Simulation summary

With PBE+D3(BJ), we obtain for 2H β-GaSe (-0.75% biaxial strain parallel to (0001)) an energy relative to the unstrained cell of 1.166 meV/atom and a mean in-plane stress, positive in tension of -0.864 GPa.
With r²SCAN, we obtain for KAgCl₂ (P-3m1) a formation energy of -1.37 eV per atom.
With PBE+U, we obtain for CrAl₃O₆ (R3) (pressure: 1.5 GPa) a net magnetic moment of 0.30 μB per atom.
With GGA-PBEsol, we obtain for tetragonal SrTiO3 (I4/mcm) (+2% uniaxial strain along [001], other dimensions held) (remark: without LO-TO splitting) a highest zone-center phonon frequency of 795 cm⁻¹. When unstrained SrTiO3 (cubic perovskite, Pm-3m) is measured, the highest zone-centre phonon is 546 cm⁻¹ (earlier experimental reports).
Calculations on a two-dimensional (2D) nanosheet of MoTe₂ (+0.5% in-plane biaxial strain) with GGA-PBEsol yield a mean distance to the nearest neighbour of 2.704 Å, a height between the outermost atoms of 3.592 Å, a shortest distance from Te to its first shell of neighbours of 2.704 Å and a longest distance from Te to its first shell of neighbours of 2.704 Å.
Calculations on ordered MgSn₀.₅Ge₀.₅O₃ (R3) (-1% biaxial strain parallel to (11-20)) with PBE+D3(BJ) yield a mean electron effective mass of 0.32 electron masses.
With PET-OMAD-S (machine-learned potential), we obtain for a two-dimensional (2D) nanosheet of CuSnO₂ (+0.75% in-plane biaxial strain) (remark: without LO-TO splitting) a highest zone-center phonon frequency of 538 cm⁻¹.
With HSE, we obtain for a two-dimensional (2D) nanosheet of VSnS₄ (remark: doubtful: the run may have ended in a false, metastable or unconverged electronic or spin state) a net magnetic moment of 0.16 μB per atom.
Calculations on a two-dimensional (2D) nanosheet of SnBiInTe₄ with DFT-LDA (remark: doubtful) yield an electron affinity of 4.69 eV.
Calculations on YAlO3 (R-3c) with GGA-PBEsol yield a formation energy of -3.45 eV per atom. Experiment gives YAlO3 (perovskite, Pnma) a formation enthalpy of -1813.4 kJ/mol, or -3.7589 eV/atom (298 K).
With DFT-LDA, we obtain for GaS (F-43m) a density of states at the Fermi level of 0.959 states/eV per atom, a mean Fermi velocity of 3.567 10⁵ m/s and an energy relative to the R-3m structure of 465.1 meV/atom.
Calculations on In5P4As (Cm) with AM05 yield a volume of 26.5 Å³ per atom.
With SCAN, we obtain for VTaSiN (R3m) (pressure: 1.5 GPa) a density of states within about 0.2 eV of the Fermi level of 0.893 states/eV per atom and a mean Fermi velocity of 3.004 10⁵ m/s.
With LAK, we obtain for Pb₃SSe₂ (Immm) a volume of 30.5 Å³ per atom.
Calculations on ZrSiC₂ (R3m) with WC yield a lowest optical phonon at the zone centre (negative if imaginary) of 129.9 cm⁻¹.
With rSCAN, we obtain for MoSeTe (P-6m2) (+2% biaxial strain parallel to (0001)) a calculated smallest direct gap of 0.370 eV.
Calculations on B2 CsI (pressure: 2 GPa) with r²SCAN yield a lattice constant a of 4.433 Å, a density of 4.953 g/cm³, a mean distance to the nearest neighbour of 3.839 Å, a shortest distance from Cs to its first shell of neighbours of 3.839 Å, a longest distance from Cs to its first shell of neighbours of 3.839 Å and a change in volume of -11.30 %. Experiment gives CsI (CsCl type, Pm-3m) at ambient pressure a = 4.56 Å. Experiment gives CsI (Pm-3m) at ambient pressure a density of 4.53 g/cm³.
With GW (G0W0@PBE), we obtain for K₂HgO₂ (I4/mmm) a calculated band gap of 4.04 eV.
Calculations on Pd₄AuAgSn₄ (Pm) with WC yield a density of states within about 0.2 eV of the Fermi level of 0.338 states/eV per atom.
Calculations on InGa5P6 (Cm) (+2.4% shear strain between [100] and [001]) with HSE06@PBE yield a calculated smallest direct gap of 1.803 eV.
Calculations on ordered Sn₀.₂₅Ge₀.₇₅S₀.₅Se₀.₅ (Pm) with GW (G0W0@PBE) yield a calculated band gap of 1.03 eV.
With DFT-LDA, we obtain for beta-Cu₂HgI₄ (-1.2% biaxial strain parallel to (100)) a hole mass (harmonic mean over directions) of 0.372 m_e, an energy relative to the unstrained cell of 0.712 meV/atom and a mean in-plane stress, positive in tension of -0.337 GPa.
With DFT-LDA, we obtain for HgAg₃ (Pm-3m) a density of 12.78 g/cm³, a mean distance to the nearest neighbour of 2.887 Å, a lattice constant a of 4.083 Å and a mean distance from the Ag site to its 12 nearest neighbours of 2.887 Å. In the lab, HgAg3 (luanheite) shows a density of 12.57 g/cm³ (from X-ray cell).
Calculations on BAl₆PAs₆ (Imm2) with WC yield a hole mass (harmonic mean over directions) of 0.261 m_e.
With GGA-PBE, we obtain for VTaO₄ (Cmmm) (+1.2% uniaxial strain parallel to [001]) a spin polarisation near the Fermi level of 97.04 %, a largest spin moment on one atom of 1.776 μB, an energy relative to the unstrained cell of 1.727 meV/atom and a uniaxial stress, positive in tension of 3.435 GPa.
With DFT-LDA, we obtain for hexagonal MoP (remark: doubtful: it includes the strain energy of another functional's geometry) a formation energy of -0.77 eV per atom.
With GGA-PBEsol, we obtain for NaAgO (I4/mmm) (initial structure: I-4m2) a lowest optical phonon at the zone centre (negative if imaginary) of 55.95 cm⁻¹, a mean electronic relative permittivity of 4.670 and a long-wavelength refractive index (mean over directions) of 2.161.
Calculations on PdNiGe₂ (Pmc2₁) (-2.25% uniaxial strain parallel to [010]) with DFT-LDA yield a density of states within about 0.2 eV of the Fermi level of 0.240 states/eV per atom, an energy relative to the unstrained cell of 2.648 meV/atom and a uniaxial stress, positive in tension of -2.709 GPa.
With PET-OMat-S (machine-learned potential), we obtain for a two-dimensional (2D) nanosheet of CdF₂ (ε = +3.2% along the shortest lattice translation, zero transverse strain) an energy relative to the unstrained cell of 4.722 meV/atom and a uniaxial stress, positive in tension of 1.281 N/m.
With DFT-LDA, we obtain for Ca2VNbO6 (P4/mmm) a density of states within about 0.2 eV of the Fermi level of 0.325 states/eV per atom, a spin polarisation near the Fermi level of 11.09 % and a largest spin moment on one atom of 0.425 μB.
With GGA-PBEsol, we obtain for ordered NiGe₀.₅Si₀.₅ (P2₁/m) a mean distance from the Ni site to its 10 nearest neighbours of 2.507 Å.
Calculations on NbSiC₂ (P-4m2) with GGA-PBEsol yield a formation energy of 0.24 eV per atom.